Within PBE, GaAlNAs [Pmm2] is found to have a density of states N(E) averaged over approximately EF ± 0.2 eV of 0.151 states/eV per atom and an avg. Fermi velocity vF of 4.595 10⁵ m/s.
Within PBEsol, B5N3As2 [Imm2] is found to have an average volume per atom of 9 Å³ per atom.
AgSn [P3m1] was studied in LDA (remark: doubtful), where its density of states N(E) averaged over approximately EF ± 0.2 eV equals 0.349 states/eV per atom.
A two-dimensional structure of PtSSe was studied in GFN1-xTB (tight binding), where its average in-plane Young's modulus Y2D equals 47.16 N/m.
In the lab, HfIr3 (Pm-3m) shows a volume of 15.23 Å³/atom (diffraction). HfIr3 [Pm-3m] was studied in r2SCAN, where its average volume per atom equals 15 Å³ per atom.
Pt2Si (diplatinum silicide) [I4/mmm] was studied in vdW-DF (remark: doubtful: the differences between the cells may be largely numerical noise or rounding; without LO-TO splitting), where its highest-frequency Γ mode without LO–TO splitting equals 300 cm^-1.
Within MS2, TiPtSe4 [P-3m1] is found to have a density of states N(E) averaged over approximately EF ± 0.2 eV of 0.223 states/eV per atom.
Pb3Si5 [Amm2] (+3.6% shear strain between [001] and [010]) was studied in LDA, where its calculated Eg equals 0.0 eV.
When AlTaO4 (alumotantite, Pbcn) is measured, the density is 7.47 g/cm³. Within PBEsol, AlTaO4 [Pc] is found to have a D_calc of 7.749 g/cm³, an avg. NN distance rNN of 1.870 Å, an a-axis length of 4.762 Å, a cell length b of 4.761 Å, a unit-cell parameter c of 5.172 Å and a β angle of the conventional unit cell of 96.34 deg.
Within vdW-DF, Li2InGaO4 [C2/m] is found to have an average electron effective mass of 0.37 m₀.
MgGeTe3 [Pm] was studied in rev-vdW-DF2, where its a-axis length equals 10.00 Å, its cell length b equals 4.327 Å, its unit-cell parameter c equals 13.88 Å, its D_calc equals 5.305 g/cm³, its avg. NN distance rNN equals 2.828 Å and its β angle of the conventional unit cell equals 90.71 deg.
Within LDA+U, ordered Hf0.5Zr0.5O2 [P-4m2] is found to have an average volume per atom of 11 Å³ per atom.